DFT results

[MACE-MPA-0 (machine-learned potential)] ordered Sr₂Zn₀.₅Cd₀.₅Sn₂OS₆ [#81]: formation energy = -1.23 eV per atom
[rev-vdW-DF2] Ta2WVSe8 [P3m1], on the lattice of Ta2WVS8: computed band gap = 0.00 eV
[PBEsol+DMFT] Al-W-Mo compound Al₄W₂Mo₃ [#164]: computed band gap = 0.00 eV
[DFT-PBEsol] UCu2Si2 [I4/mmm]: volume = 15.1 Å³ per atom [experimental value: volume = 15.75 Å³/atom (diffraction)]